Calculated properties

1. hexagonal tungsten disilicide, (10-10) biaxial strain, ε∥ = +2%, ε⊥ = 0: r2SCAN+D3(BJ) theoretical smallest direct gap 0.748 eV
2. HfTa2O7 in Pa-3: GGA-PBEsol hole mass (harmonic mean over directions) 5.547 m_e, shear modulus (Hill average) 29.05 GPa, Young's modulus (Hill average) 74.25 GPa, elastic constant C11 104.6 GPa, elastic constant C12 31.32 GPa
3. Sn3SSeTe in Cm: optB88-vdW theoretical band gap 0.31 eV
4. fluorite-type AuIn2, biaxially strained by +0.5% in the (110) plane: LDA density of states within about 0.2 eV of the Fermi level 0.336 states/eV per atom, mean Fermi velocity 11.94 10⁵ m/s, energy relative to the unstrained cell 0.195 meV/atom, mean in-plane stress, positive in tension 0.415 GPa
5. LaAg2Si2 in Fmmm: PET-OMat-S (machine-learned potential) volume 19.9 Å³/atom; vs experiment: LaAg2Si2 (I4/mmm): volume 19.63 Å³/atom (diffraction)
6. Y3O in P6_322: LDA density of states within about 0.2 eV of the Fermi level 1.296 states/eV per atom
7. SrCuPtSn2 in I-4m2: HSE volume 23.4 Å³/atom
8. LaTi2PdAu in I4mm, on the lattice of LaTi2PdRh: HSE (remark: without LO-TO splitting) top optical phonon 271 cm-1
9. SrMgAgSn2 in I-4m2: MS0 density of states within about 0.2 eV of the Fermi level 0.217 states/eV per atom
10. Ag3AuSe2 in R32, under uniaxial strain of -1% in the [11-20] direction: PET-MAD-S 1.6 (machine-learned potential) lowest optical phonon at the zone centre (negative if imaginary) 51.80 cm⁻¹
11. La2C2P4ClF in Pm: PET-MAD-S 1.6 (machine-learned potential) (remark: without LO-TO splitting) top optical phonon 1319 cm-1
12. YNi4Sn in Cmmm: MS1 volume 14.9 Å³/atom
13. Cs2ThPbSeS3 in Pm: r2SCANh+SOC volume 33.1 Å³/atom
14. MgHf2B6 in P6/mmm: LDA energy of formation -0.75 eV/atom
15. IrSbP in P2_1/c, biaxially strained by -3% in the (001) plane: r²SCAN (remark: doubtful) mean electronic relative permittivity 16.81, long-wavelength refractive index (mean over directions) 4.101
16. L21 TiNi2Ga: HSEsol theoretical band gap 0.00 eV